Simulation summary

Within rev-vdW-DF2, BiSbTe3 in No. 160 is found to have an average volume per atom of 34.2 Å^3/atom. ThPS in P4/nmm was studied in r²SCAN, where its average volume per atom equals 21.6 Å^3/atom. WCoGe in No. 62 was studied in r²SCAN, where its average volume per atom equals 13.2 Å^3/atom. Within r2SCAN+rVV10, KTl4AgS3 in No. 8 is found to have an average volume per atom of 28.7 Å^3/atom. CeIrSi2 in No. 63 was studied in r²SCAN, where its average volume per atom equals 18.5 Å^3/atom. CuCoO2(OH)2 in No. 26 was studied in r2SCAN+rVV10, where its average volume per atom equals 7.5 Å^3/atom. Zr2Pt in Fd-3m was studied in r²SCAN, where its average volume per atom equals 20.8 Å^3/atom. Y3SbSe6 in No. 11 was studied in r2SCAN+rVV10, where its average volume per atom equals 29.0 Å^3/atom. NaBrO4 in I41/a was studied in r²SCAN, where its average volume per atom equals 13.4 Å^3/atom. Within r2SCANh, GaAl3P4 in No. 186 is found to have an average volume per atom of 20.4 Å^3/atom. Y3SnBr5 in No. 12 was studied in r2SCAN+rVV10, where its average volume per atom equals 32.2 Å^3/atom. CsRb3Cl4 in No. 123 was studied in r2SCAN+rVV10, where its average volume per atom equals 30.6 Å^3/atom. Na3Mn2Sn2S8 in P2 was studied in PBE, where its average volume per atom equals 26.0 Å^3/atom. Within PBE, Rb2CuCl4 in Cmce is found to have an average volume per atom of 30.2 Å^3/atom. When it is measured, the volume is 28.70 Å³/atom (diffraction). V3AlN in No. 221 was studied in r²SCAN, where its average volume per atom equals 12.3 Å^3/atom. Within r²SCAN, La2BiH3 in P-3m1 is found to have an average volume per atom of 19.0 Å^3/atom.